When Ti_Mo (site 3 of 4) in Nb₃Mo₁₃ (No. 221) (1/26 substitution) is calculated with HSE06, the density of states within about 0.4 eV of the Fermi level is 0.416 states/eV per atom.

We ran PBEsol on V substituting for Nb (site 2 of 3) in Nb5Ir4Zn (P4/mmm) (1 in 20) and found that its density of states within about 0.4 eV of the Fermi level is 0.815 states/eV per atom.

When CaYSn₂ (No. 123) is calculated with HSE06, the density of states within about 0.4 eV of the Fermi level is 0.489 states/eV per atom.

We ran HSE06 on V_Au⁰ in CaLaAuCu (No. 216) (32-atom supercell) and found that its density of states within about 0.4 eV of the Fermi level is 0.581 states/eV per atom.

We ran PBEsol on Zn_Pt in Mn₃PtNi₄ (No. 65) (1/4 substitution) and found that its density of states within about 0.4 eV of the Fermi level is 0.912 states/eV per atom, its spin polarisation near the Fermi level is 28.93 %, its net spin moment of the cell is 49.94 μB and its largest spin moment on one atom is 3.386 μB.

We ran PBEsol on W_Cr in CrPd₂Au (No. 123) (1/8 substitution) and found that its density of states within about 0.4 eV of the Fermi level is 0.771 states/eV per atom, its spin polarisation near the Fermi level is 77.54 %, its net spin moment of the cell is 25.67 μB and its largest spin moment on one atom is 3.403 μB.

When Hf_La in LaYZnAl (No. 216) (1/8 substitution) is calculated with r²SCAN+SOC, the density of states within about 0.4 eV of the Fermi level is 0.657 states/eV per atom.

We ran PBEsol on V₂AuS₄ (No. 44) and found that its density of states within about 0.4 eV of the Fermi level is 0.593 states/eV per atom.

When Cu_Ga⁰ (5-fold site) in La₂Cu₄Ga₃Sn (No. 115) (30-atom supercell) is calculated with HSE06, the density of states within about 0.4 eV of the Fermi level is 0.431 states/eV per atom.

We ran HSE06 on Ag₂Sb₂Se₅S (No. 8) and found that its density of states within about 0.4 eV of the Fermi level is 0.354 states/eV per atom.

When a neutral As-on-S antisite in USAs (P4/nmm) (24-atom cell) is calculated with rVV10, the density of states within about 0.4 eV of the Fermi level is 1.453 states/eV per atom, the spin polarisation near the Fermi level is 72.66 %, the net spin moment of the cell is 17.68 μB and the largest spin moment on one atom is 1.939 μB.

We ran HSE06 on C15 EuPt₂ and found that its density of states within about 0.4 eV of the Fermi level is 0.481 states/eV per atom, its spin polarisation near the Fermi level is 19.96 % and its largest spin moment on one atom is 7.016 μB. As measured, it has an ordered moment of 7 μB (single crystal, for Eu, magnetization).

When V_As⁰ in Ba₄As (No. 87) (25-atom supercell) is calculated with WC, the density of states within about 0.4 eV of the Fermi level is 0.985 states/eV per atom.

When Al_Ga in Sc₄RhPd₂Ga (No. 166) (1/4 substitution) is calculated with PBEsol, the density of states within about 0.4 eV of the Fermi level is 0.644 states/eV per atom.

When Mg₂Ni₃Si (No. 166) is calculated with HSEsol, the density of states within about 0.4 eV of the Fermi level is 0.268 states/eV per atom.

When Ca₄GeP (No. 123) is calculated with LDA, the density of states within about 0.4 eV of the Fermi level is 0.401 states/eV per atom.

We ran PBEsol on Zr₈N₇ (No. 12) and found that its density of states within about 0.4 eV of the Fermi level is 0.315 states/eV per atom.

We ran r²SCAN on Bi_Te (site 3 of 4) in HfSnTe₄ (No. 156) (1/16 substitution) and found that its density of states within about 0.4 eV of the Fermi level is 0.354 states/eV per atom.

We ran PBEsol on S_Te (next to 1 Bi and 5 Sn) in Sn₄BiTe₅ (No. 87) (1/15 substitution) and found that its density of states within about 0.4 eV of the Fermi level is 0.366 states/eV per atom.

We ran PBEsol on V_Ni⁰ (site 1 of 4) in Sc₃Ni₈Sn (No. 8) (36-atom supercell) and found that its density of states within about 0.4 eV of the Fermi level is 0.870 states/eV per atom.

We ran HSE06 on Ga₃NPAs (No. 8) and found that its density of states within about 0.4 eV of the Fermi level is 0.008 states/eV per atom.

We ran HSEsol on V_Te⁰ in Ir₂AuTe₄ (No. 227) (56-atom supercell) and found that its density of states within about 0.4 eV of the Fermi level is 0.296 states/eV per atom.

When W substituting for Sn in alpha-Sn (Fd-3m) (1 in 32) is calculated with LDA (remark: doubtful: a missing or small moment may come from starting with too little spin, or none), the density of states within about 0.4 eV of the Fermi level is 0.273 states/eV per atom.

We ran HSE06 on SrCu₂O₃ (No. 65) and found that its density of states within about 0.4 eV of the Fermi level is 0.236 states/eV per atom.

When Hᵢ⁰ in Y₂Pt₅Cu₅ (No. 47) (24-atom supercell) is calculated with optB88-vdW, the density of states within about 0.4 eV of the Fermi level is 0.367 states/eV per atom.

We ran PBEsol on Te_Se in a sheet of Ta₂BSe₂ (1/14 substitution) and found that its density of states within about 0.4 eV of the Fermi level is 0.372 states/eV per atom.

We ran r²SCAN+SOC on V_Ir⁰ (8-fold site) in Y₅Ir₄In (No. 123) (40-atom supercell) and found that its density of states within about 0.4 eV of the Fermi level is 0.469 states/eV per atom.

When Y₄Ga₃Al (No. 25) is calculated with r²SCAN+SOC, the density of states within about 0.4 eV of the Fermi level is 0.709 states/eV per atom.

When PtCu₃Al₄ (No. 229) is calculated with PBEsol, the density of states within about 0.4 eV of the Fermi level is 0.227 states/eV per atom.

We ran r²SCAN on CaPtGa₅ (No. 123) and found that its density of states within about 0.4 eV of the Fermi level is 0.280 states/eV per atom.

We ran HSE06 on Ca₆NiAs₂ (No. 189) and found that its density of states within about 0.4 eV of the Fermi level is 0.424 states/eV per atom.

When Se_Te in Ni₅InTe (No. 123) (1/4 substitution) is calculated with r²SCAN, the density of states within about 0.4 eV of the Fermi level is 0.591 states/eV per atom.